Calculated properties

We ran r2SCAN+rVV10 on ThHfSe4 (P2/m) and found that its net magnetization is 0.00 μB per atom.
When Hf2Pt5Sc2Zr (P4/mmm) is calculated with r2SCAN, the density ρ is 13.82 g/cm^3, the cohesion energy is 6.61 eV/atom and the Fermi-level density of states is 0.785 per eV per atom.
We ran PBE on A15 RhV3 and found that its net magnetization is 0.00 μB per atom.
We ran r2SCANh on B2Cd2O5 (P-1) and found that its net magnetization is 0.00 μB per atom.
When O8Sr3V2 (R-3m) is calculated with PBE0, the atomic volume is 14.1 Å3/atom. When it is measured, the volume is 14.10 Å³/atom (diffraction).
We ran r2SCAN+rVV10 on 1T'-TaTe2 (C2/m) and found that its E_f is -0.43 eV/atom.
When Ag2Cl6Re (R-3) is calculated with HSE06, the calculated VBM–CBM gap is 2.53 eV.
When NO3Cl (P212121) is calculated with HSE06+D3, the atomic volume is 16.6 Å3/atom.
When As2Se2S (C2/m) is calculated with rev-vdW-DF2, the net magnetization is 0.00 μB per atom.
We ran r2SCAN on MgO (F-43m) and found that its atomic volume is 11.9 Å3/atom. Measurements on MgO (Fm-3m) find a volume of 9.33 Å³/atom (298 K, diffraction).
We ran r2SCAN on Au3Na2Sn (R-3m) and found that its atomic volume is 21.4 Å3/atom.
We ran r2SCANh on α-ZrNI (Pmmn) and found that its net magnetization is 0.00 μB per atom.